How well do first-principles methods describe LiV2O4 (Fd-3m)?

Volume
- calculated, r2SCAN+rVV10: 9.79 Å³/atom
- calculated, SCAN: 9.85 Å³/atom
- calculated, DFT-r2SCAN: 9.88 Å³/atom
- calculated, CHGNet 0.3.0 (machine-learned potential): 10.72 Å³/atom
- calculated, PET-OMat-S (machine-learned potential): 10.66 Å³/atom
- calculated, DFT-PBEsol: 9.635 Å³/atom
- calculated, r2SCAN+U: 9.98 Å³/atom
- calculated, MACE-MPA-0 (machine-learned potential): 11.05 Å³/atom
- experiment: 10.00 Å³/atom (295 K, diffraction)

Lattice constant a
- calculated, DFT-PBEsol: 8.148 Å
- calculated, DFT-r2SCAN: 8.22 Å
- experiment: 8.22 Å (spinel)
- experiment: 8.24 Å (cubic spinel, diffraction)
- experiment: 8.238 Å (normal cubic spinel, single crystal, 193 K, single-crystal X-ray diffraction)